DFT results

At the GW (G₀W₀@r²SCAN) level, tetragonal NaBeP in P4/nmm (start: r²SCAN) shows a calculated E_gap of 2.72 eV.
At the DFT (r2SCAN) level, triclinic NbIBr3 in P-1 shows a calculated E_gap of 0.87 eV.
According to hybrid DFT (HSE06), orthorhombic AgCNO in Cmcm has a calculated E_gap of 3.33 eV. Experimentally, it has an optical gap of 4.0 eV (optical).
At the hybrid DFT (HSE06) level, triclinic K2Tl8Se5 in P1 shows a calculated E_gap of 0.73 eV.
According to hybrid DFT (HSE06), monoclinic Li4AgCl5 in P2_1 has a calculated E_gap of 5.32 eV.
According to r²SCAN+rVV10, orthorhombic K2RhO2 in Immm has a calculated E_gap of 0.00 eV.
According to DFT (PBE), SrMn2Sb2 in P-3m1 has a calculated E_gap of 0.00 eV.
At the DD-RSH-CAM with spin-orbit coupling level, orthorhombic RbPbBr3 in Cmcm shows a calculated E_gap of 3.75 eV.
According to hybrid DFT (HSE06), rhombohedral Pt4Si3P2S3 in R3 has a calculated E_gap of 1.92 eV.
According to hybrid DFT (HSE06), tetragonal YOCl in P4/nmm has a calculated E_gap of 6.41 eV.
According to hybrid DFT (HSE06), tetragonal KInSn2 in I-42d has a calculated E_gap of 0.54 eV.
According to DFT (r2SCAN), hexagonal PbNb3S6 in P6_3/mcm has a calculated E_gap of 0.00 eV.
According to hybrid DFT (HSE06), rhombohedral Bi3AlTeCl4 in R-3m has a calculated E_gap of 1.79 eV.
At the DFT (PBE) level, orthorhombic CsTaTe3 in Pna2_1 shows a calculated E_gap of 0.00 eV.
According to DFT (PBE), PbAl2O4 in P1 has a calculated E_gap of 3.75 eV.
According to r²SCAN+U, orthorhombic Li2CrCl4 in Imma has a calculated E_gap of 0.99 eV.
According to r²SCAN+rVV10, trigonal NaNb2Se3S in P3m1 has a calculated E_gap of 0.00 eV.
According to DD-RSH-CAM, NaBC in P63/mmc has a calculated E_gap of 1.87 eV.
At the hybrid DFT (HSE06) level, hexagonal Rb3As in P6_3/m shows a calculated E_gap of 0.00 eV.
At the DFT (r2SCAN) level, Pt3Si in Pm-3m shows a calculated E_gap of 0.00 eV.
According to hybrid DFT (HSE06), hexagonal AgCoS2 in P6_3/mmc has a calculated E_gap of 1.23 eV.
At the hybrid DFT (HSE06) level, monoclinic Cl2O4 in P2_1/m shows a calculated E_gap of 4.67 eV.
According to hybrid DFT (HSE06), tetragonal BaBe2N2 in I4/mcm has a calculated E_gap of 2.32 eV.
At the DFT (r2SCAN) level, MnNi2Al3 in P-3m1 shows a calculated E_gap of 0.00 eV.
At the DFT (PBE) level, ilmenite-type NaNbO3 shows a calculated E_gap of 4.09 eV. As measured, NaNbO3 (Pbcm) has a band gap of 3.4 eV (photoconductivity).
At the hybrid DFT (HSE06) level, cubic KPdF3 in Pm-3m shows a calculated E_gap of 3.60 eV.
At the DD-r²SCANH with spin-orbit coupling level, BaCu2S2 in I4/mmm shows a calculated E_gap of 1.56 eV. When BaCu2S2 (α, Pnma) is measured, the band gap is 2.3 eV.
According to r²SCAN+U, LiMnCl3 in P6322 has a calculated E_gap of 4.47 eV.
According to hybrid DFT (HSE06), rhombohedral AgBiSe2 in R-3m has a calculated E_gap of 0.72 eV. Experimentally, AgBiSe2 (P-3m1) has a band gap of 0.6 eV (at an unstated temperature).
According to r²SCANh, RbIn5S8 in C2/m has a calculated E_gap of 2.52 eV.
According to HSE06 with spin-orbit coupling, tetragonal Cs4AuSbCl10 in P4/mmm has a calculated E_gap of 0.45 eV.
At the HSEsol level, tetragonal K10Pt5Cl24 in P4/mmm shows a calculated E_gap of 1.71 eV.